First-principles data

We ran DFT (r2SCAN) on TiNi<sub>6</sub>Be<sub>2</sub>Ga<sub>3</sub> (space group P4mm, no. 99) and found that its bulk modulus is 180 GPa. When HfSnO3 (space group R-3) is calculated with DFT (r2SCAN), the density is 6.36 g/cm³, the energy above competing phases is 119 meV/atom and the cohesive energy is 6.35 eV/atom. When TaC (space group P63/mmc) is calculated with DFT (r2SCAN), the volume is 11.1 Å³ per atom. Measurements on TaC (Fm-3m) find a volume of 11.04 Å³/atom (diffraction). We ran r2SCAN+U on SmBiV<sub>2</sub>W<sub>2</sub>O<sub>12</sub> (space group Pc, no. 7) (remark: 4f moments left out) and found that its magnetic moment is 0.22 μB per atom. We ran DFT (r2SCAN) on Si<sub>19</sub>C<sub>4</sub> (space group P-43n, no. 218) and found that its bulk modulus is 106 GPa. When ReSi2 (space group I4/mmm) is calculated with DFT (r2SCAN), the bulk modulus is 242 GPa. When ThRhPd<sub>2</sub> (space group P4/mmm, no. 123) is calculated with r2SCAN+rVV10, the density is 12.77 g/cm³, the energy above competing phases is 3 meV/atom, the cohesive energy is 6.14 eV/atom and the states at Fermi level is 0.37 per eV per atom. When Tm<sub>2</sub>BeB<sub>3</sub>C<sub>2</sub> (space group Pmc2<sub>1</sub>, no. 26) is calculated with DFT (r2SCAN), the share of the positive part of the expansion at 300 K that modes with a negative Grüneisen parameter cancel, by r2SCAN is 0.00 % and the mean linear thermal expansion at 300 K in the full quasi-harmonic approximation by r2SCAN is 6.8 10⁻⁶/K.